{"compound": "NaCl-type LuN", "method": "HSE06", "formation enthalpy [eV atom⁻¹]": -1.9, "measured": "formation enthalpy = -72.2 kcal/mol (NaCl type)"}
{"compound": "A15 IrNb3", "method": "HSE06+D3", "formation enthalpy [eV atom⁻¹]": -0.6}
{"compound": "cubic Laves phase Fe2Gd", "method": "revPBE", "formation enthalpy [eV atom⁻¹]": -0.1, "measured": "formation enthalpy = -35 kJ/mol, or -0.12 eV per atom (at 298 K, by solution calorimetry)"}
{"compound": "NbI5", "space_group": "P-1", "method": "BLYP", "remark": "it relaxed far from the starting structure", "formation enthalpy [eV atom⁻¹]": -0.5, "measured": "NbI5 (phase not stated): formation enthalpy = -270.47 kJ/mol (298 K)"}
{"compound": "IrSi3", "space_group": "P63mc", "method": "r2SCAN0", "formation enthalpy [eV atom⁻¹]": 0.0}
{"compound": "ZnSe", "method": "rev-vdW-DF2", "formation enthalpy [eV atom⁻¹]": -0.7, "measured": "formation enthalpy = -164 kJ/mol (experimental value from handbooks)"}
{"compound": "rock-salt SrTe", "space_group": "Fm-3m", "method": "PBE", "formation enthalpy [eV atom⁻¹]": -1.8}
{"compound": "rock-salt LiBr", "space_group": "Fm-3m", "method": "HSE06", "formation enthalpy [eV atom⁻¹]": -1.7, "measured": "formation enthalpy = -350.9 kJ/mol (298 K)"}
{"compound": "cubic Laves phase Fe2Y", "method": "vdW-DF3-opt2", "formation enthalpy [eV atom⁻¹]": -0.1}
{"compound": "Ga3Co", "space_group": "P42/mnm", "method": "BEEF-vdW, with its ensemble's spread", "formation enthalpy [eV atom⁻¹]": -0.2, "measured": "formation enthalpy = -117.6 kJ/mol (powder, 298 K, direct synthesis calorimetry)"}
{"compound": "CrP4", "space_group": "C2/c", "method": "r2SCAN+rVV10", "formation enthalpy [eV atom⁻¹]": -0.3}
{"compound": "chalcopyrite-type ZnSiP2", "method": "vdW-DF2", "formation enthalpy [eV atom⁻¹]": -0.3, "measured": "formation enthalpy = -123.9 kJ/mol"}